* Cs$_{3}$Sb$_{2}$Br$_{9}$ (space group #164): HSE calculated least direct gap 2.60 eV [measured: optical gap 2.3 eV (powder)]
* K2Hg3Sn2S8 (space group Aea2), on the r2SCAN+rVV10 structure: HSE calculated least direct gap 2.89 eV
* Pb3O4 (space group P42/mbc), on the r2SCAN structure: HISS calculated least direct gap 2.56 eV
* AgVO$_{2}$(IO$_{3}$)$_{2}$ (space group #56): r2SCANh calculated least direct gap 2.46 eV
* monazite-type SrSeO$_{4}$, at the r²SCAN equilibrium geometry: CAM-B3LYP calculated least direct gap 9.18 eV
* CuP$_{2}$ (space group #14), at the r²SCAN equilibrium geometry: HSE06 with spin-orbit coupling calculated least direct gap 1.56 eV
* Na$_{2}$Zn$_{3}$(SeO$_{3}$)$_{4}$ (space group #15): revPBE calculated least direct gap 3.71 eV
* Cs$_{2}$CuNbSe$_{4}$ (space group #70), lattice parameters and atomic positions from r2SCAN+rVV10: G0W0@HSE06 calculated least direct gap 3.45 eV
* zircon-type ErVO$_{4}$: r2SCAN0 (remark: 4f levels left out) calculated least direct gap 5.68 eV
* rock-salt NaCl (space group #225), at the r²SCAN equilibrium geometry: r2SCAN0 calculated least direct gap 7.74 eV [measured: band gap 8.6 eV (NaCl structure)]
* Cs$_{2}$CdGe$_{3}$Se$_{8}$ (space group #19), lattice parameters and atomic positions from r2SCAN+rVV10: r2SCANh calculated least direct gap 2.44 eV [measured: band gap 2.49 eV (orthorhombic)]
* marcasite-type OsAs$_{2}$, at the r²SCAN equilibrium geometry: DD-r2SCANH with spin-orbit coupling calculated least direct gap 1.27 eV